DFT results

CdZnMnTe3 (Imm2); r2SCAN+rVV10; total magnetic moment per atom 0.00 μ_B/atom
CeFe9Si4 (I4/mcm); r²SCAN; total magnetic moment per atom 1.44 μ_B/atom [experiment: saturation moment per atom = 0.4071 μB (tetragonal, ordered NaZn13-derived, 10 K, SQUID magnetometry at 7 T)]
Ba2SrCu2HgO6 (P4/mmm); r²SCAN; total magnetic moment per atom 0.00 μ_B/atom
K3Ti2Cl9 (Cmc2_1); r2SCAN+U+rVV10; total magnetic moment per atom 0.00 μ_B/atom
Cu2ZnO4 (P3m1); r²SCAN; total magnetic moment per atom 0.19 μ_B/atom
cubic perovskite BaNpO3; r2SCAN+U; total magnetic moment per atom 0.00 μ_B/atom
Co5RuTe12 (C2/m); r2SCAN+rVV10; total magnetic moment per atom 0.00 μ_B/atom
Fe2Pd6Al (Fmmm); r²SCAN; total magnetic moment per atom 0.88 μ_B/atom
FeNi3 (Pmmn); r²SCAN; total magnetic moment per atom 1.28 μ_B/atom [experiment: FeNi3 (Pm-3m): saturation moment per atom = 1.183 μB (magnetic induction)]
Ti5Co4Ag (P4/mmm); r²SCAN; total magnetic moment per atom 0.47 μ_B/atom
Y3HfCo8 (R3m); r²SCAN; total magnetic moment per atom 0.68 μ_B/atom
La6InGa (P4/mmm); r²SCAN; total magnetic moment per atom 0.16 μ_B/atom
Rb2InCrBr6 (Fm-3m); r2SCAN+U+rVV10; total magnetic moment per atom 0.00 μ_B/atom
KNa2PuBr6 (R3); r2SCAN+rVV10; total magnetic moment per atom 0.50 μ_B/atom
Sc3Mg2In (P4/mmm); r²SCAN; total magnetic moment per atom 0.00 μ_B/atom
TlMnFe2Br8 (Cm); r2SCAN+U+rVV10; total magnetic moment per atom 0.33 μ_B/atom
BaPdF5 (P-1); r²SCAN; total magnetic moment per atom 0.00 μ_B/atom
YbPd2Si (Pnma); r²SCAN; total magnetic moment per atom 0.09 μ_B/atom
Co2CrAl (P4/mmm); r²SCAN; total magnetic moment per atom 0.80 μ_B/atom [experiment: Co2CrAl (Fm-3m): saturation moment per atom = 0.388 μB]
Cs2Ce2CrSe6 (C2/m); r2SCAN+rVV10; total magnetic moment per atom 0.36 μ_B/atom
CoNi2RhIr (P2_1/m); r²SCAN; total magnetic moment per atom 0.94 μ_B/atom
Rb2NpPuSe4 (P2/m); r2SCAN+rVV10; total magnetic moment per atom 1.12 μ_B/atom
EuIr2Ge2 (I4/mmm); r²SCAN; total magnetic moment per atom 1.39 μ_B/atom
Rb4MnAs2S8 (P-1); r2SCAN+rVV10; total magnetic moment per atom 0.00 μ_B/atom
K6Mn3Br14 (P3); r2SCAN+U+rVV10; total magnetic moment per atom 0.57 μ_B/atom
YNi2Pt3 (P6/mmm); r²SCAN; total magnetic moment per atom 0.00 μ_B/atom
Ce2AuP2O (P-1); r²SCAN; total magnetic moment per atom 0.33 μ_B/atom
La4In2S (C2/m); r²SCAN; total magnetic moment per atom 0.00 μ_B/atom
NbVFe (Amm2); r²SCAN; total magnetic moment per atom 0.00 μ_B/atom
Ce4RuAt5 (C2/m); r2SCAN+rVV10; total magnetic moment per atom 0.00 μ_B/atom
CaAuF6 (P-1); r²SCAN; total magnetic moment per atom 0.00 μ_B/atom
Bi2CoO5 (C2/c); r2SCAN+U; total magnetic moment per atom 0.00 μ_B/atom